Computed values

SOGGA11-X predicts that HfBaS₃ (space group R3̄c) has a computed minimum direct band gap of 3.631 eV.
HSE06 gives chalcopyrite SnZnP₂ (space group I4̄2d) a computed minimum direct band gap of 1.678 eV. In the lab, it shows a band gap of 1.66 eV (chalcopyrite, at Γ).
HSEsol predicts that FrK4Br5 (space group Immm) (+3.6% uniaxial strain along [010], other dimensions held) has a computed minimum direct band gap of 5.113 eV.
r2SCAN predicts that CdHg2Se2Te (space group Cmc21) (remark: doubtful: the gap is so narrow that the bands may be crossed or inverted) has a computed minimum direct band gap of 0.037 eV.
r2SCAN predicts that ZnMg₅O₆ (space group P3̄m1) (external pressure of 10 GPa) has a computed minimum direct band gap of 4.672 eV.
PBEsol gives SrBa₅O₂Se₄ (space group C2/m) a computed minimum direct band gap of 1.866 eV.
HSE06+D3 gives SiSSe (space group Ima2) (external pressure of 6 GPa) a computed minimum direct band gap of 3.253 eV.
PBE0 gives Zn₂Cu₄Si₂Se₅S₃ (space group P1) (strained +6.75% in shear between [001] and [100]) a computed minimum direct band gap of 2.738 eV.
r2SCAN50+SOC gives Sb₃AsNb₄O₁₆ (space group P1) (remark: doubtful: the cell isn't fully relaxed) a computed minimum direct band gap of 6.348 eV.
DD-r2SCANH gives beta-cristobalite SiO₂ (space group I4̄2d) (strained +3% in shear between [110] and [001]) a computed minimum direct band gap of 10.53 eV. Measurements on unstrained SiO2 (P42/mnm) find an optical gap of 8.75 eV (single crystal, 290 K, optical absorption threshold).
PBE0-1/3+SOC gives GaTeH (space group P1̄) a computed minimum direct band gap of 2.923 eV.
HSE06 gives Sc₄HgAs₄Se (space group R3m) ([112̄0] axis strained uniaxially by +3%) a computed minimum direct band gap of 2.118 eV, a strain energy per atom of 1.996 meV per atom and a tension-positive uniaxial stress of 0.688 GPa.
r2SCAN+D3(BJ) predicts that CaS₂ (space group Cmcm) has a computed minimum direct band gap of 1.938 eV.
HSE06 predicts that SnMgN₂ (space group Cm) has a computed minimum direct band gap of 1.683 eV. Experimentally, SnMgN2 (alloy, Fm-3m) has a band gap of 2.3 eV.
HSE06 predicts that MgSnSeTe (space group P6₃mc) has a computed minimum direct band gap of 1.728 eV.
HSE06 gives AlGa₄InAs₆ (space group P3m1) a computed minimum direct band gap of 1.059 eV.